How well do first-principles methods describe KIO3 (P1)?

Static dielectric constant
- calculated, r2SCAN meta-GGA: 7.7
- expt.: 16.85 (298 K, at 2 MHz)
- expt.: 16.9 (at 2 MHz)
- expt.: 10 (293 K, at 100 kHz)

Band gap
- calculated, G0W0 with spin-orbit coupling: 5.34 eV
- calculated, rSCAN: 3.29 eV
- calculated, HSE06@PBE: 4.01 eV
- calculated, r2SCAN meta-GGA: 3.39 eV
- calculated, DFT (PBE): 2.77 eV
- calculated, PBE+D3: 2.14 eV
- expt.: 4.02 eV (optical gap, single crystal, 298 K, optical absorption edge)

Formation energy
- calculated, DFT (PBE): -0.893 eV/atom
- calculated, PBE+D3: -0.863 eV/atom
- calculated, r2SCAN meta-GGA: -1.028 eV/atom
- expt.: -119.5 kcal/mol, or -1.036 eV/atom (formation enthalpy, single crystal, 298 K)

Volume
- calculated, r2SCAN meta-GGA: 17.74 Å³/atom
- calculated, PBE+D3: 18.37 Å³/atom
- calculated, DFT (PBE): 18.69 Å³/atom
- expt.: 17.76 Å³/atom (diffraction)
- expt.: 17.78 Å³/atom (diffraction)

Density
- calculated, r2SCAN meta-GGA: 4.01 g/cm³
- expt.: 3.89 g/cm³ (triclinic)
- expt.: 3930 kg/m³, or 3.93 g/cm³ (305 K)